Formula, Symmetry, Theory, Volume [Å³/atom], lab value
NaMn2FeO4, "I-42m, no. 121", r²SCAN, 13, -
BaSrB2O5, I4/mcm, r²SCAN, 13, -
CeNiP, "P6_3/mmc, no. 194", r²SCAN, 18, -
Ba3Al2F12, "P-4m2, no. 115", r²SCAN, 16, Ba3Al2F12 (Pnnm): volume = 14.05 Å³/atom (diffraction)
YMnSi, "P4/nmm, no. 129", r²SCAN, 19, -
CsFe2AsS, "I4mm, no. 107", r²SCAN, 23, -
CsFeF4, P4/mmm, r2SCAN+U, 17, -
Nd2CrO4, "I4/mmm, no. 139", r²SCAN, 14, -
CuNi3O4, "P4/nmm, no. 129", r²SCAN, 9, -
Mn4Ni5Be, "P4/mmm, no. 123", r²SCAN, 11, -
LaCoFeO6, "P312, no. 149", r²SCAN, 12, -
MnMo2Cl6, "P4_2/mmc, no. 131", r2SCAN+U, 25, -
Be4Co3S7, I-4m2, r²SCAN, 16, -
MnFeO2, Cc, r²SCAN, 12, -
CrVO3, "P6_3/mmc, no. 194", r2SCAN+U, 10, -
RaFe2AsP, I4mm, r²SCAN, 21, -
NaMn2GaO4, "I-42m, no. 121", r2SCAN+U, 13, -
anti-Ruddlesden-Popper Ba4Sb2O, -, r2SCAN+rVV10, 36, volume = 33.55 Å³/atom (diffraction)
K3MoO4F, "R3m, no. 160", r²SCAN, 18, -
CoFe3O6, "C2, no. 5", r2SCAN+U, 10, -
BaLaFe2O5, "P4/mmm, no. 123", r2SCAN+U, 14, -
MnFe6PtN2, P4/mmm, r²SCAN, 11, -